Calculated properties

Ti7AlN2 (space group Fm-3m)
functional: DFT (LDA)
density of states N(E) averaged over approximately E_F ± 0.2 eV: 0.969 states/eV per atom
G_VRH: 88.73 GPa
modulus of elasticity (Hill average): 229.5 GPa
c11: 306.2 GPa
c12: 124.8 GPa
c44: 87.45 GPa

AgCuGa2Te3Se (space group P1), P1 order with 50% unlike pairs
functional: DFT-PBEsol
theoretical E_g: 0.00 eV

BeMg4Se3Te2 (space group Imm2)
functional: SevenNet-l3i5 (machine-learned potential)
cell volume per atom: 27.6 A^3/atom

Fe2MnPd (space group Fm-3m), at 15 GPa
functional: DFT-r2SCAN
net magnetization: 2.43 μB per atom

Ni9ZnBi2 (space group P4/mmm), same cell size and shape as Ni9ZnSb2
functional: DFT-r2SCAN
density of states N(E) averaged over approximately E_F ± 0.4 eV: 0.568 states/eV per atom
spin polarization near E_F: -18.86 %
G_VRH: 83.97 GPa
modulus of elasticity (Hill average): 223.2 GPa
c11: 315.5 GPa
c12: 165.3 GPa

RuCoGe2Si2 (space group R-3m)
functional: DFT-HSE06
remark: doubtful: it includes the strain energy of another functional's geometry
formation energy per atom: -0.15 eV/atom

MgCu2Cl6 (space group C2/m)
functional: rVV10
formation energy per atom: -1.12 eV/atom

AgTaO3 (space group C2/m), at 1.5 GPa
functional: DFT-r2SCAN
cell volume per atom: 13.1 A^3/atom
experiment: AgTaO3 (R3c) at ambient pressure: volume = 12.10 Å³/atom (diffraction)

SrBiCuS2Se (space group Cmcm)
functional: DFT-HSE06
theoretical E_g: 2.19 eV

SrCaCu2As2 (space group P-3m1), +1.5% uniaxial deformation along [0001]
functional: DFT-r2SCAN
elastic strain energy: 1.038 meV atom⁻¹
uniaxial stress σ (positive in tension): 1.238 GPa

W2MoSe6 (space group P-6m2), -0.75% (0001) biaxial strain
functional: sX-LDA
theoretical E_g: 1.32 eV

Ca2Ag2Bi2Se3S3 (space group Pm)
functional: MACE-MPA-0 (machine-learned potential)
cell volume per atom: 26.5 A^3/atom

Ba6MgLi (space group I4/mmm)
functional: DFT-r2SCAN
formation energy per atom: 0.00 eV/atom

Cr3GaC2 (space group P6_3/mmc), +0.5% uniaxial deformation along [11-20]
functional: DFT-HSE06
theoretical E_g: 0.00 eV

Ni7Pt2 (space group P-62m)
functional: DFT-HSE06
remark: doubtful: the cell isn't fully relaxed
density of states N(E) averaged over approximately E_F ± 0.2 eV: 0.350 states/eV per atom
spin polarization near E_F: -33.66 %
largest atomic spin magnetic moment: 1.035 Bohr magnetons

Cu2GaAlO4 (space group P-3m1), +0.8% (0001) biaxial strain
functional: PBE0
theoretical minimum direct energy gap: 4.092 eV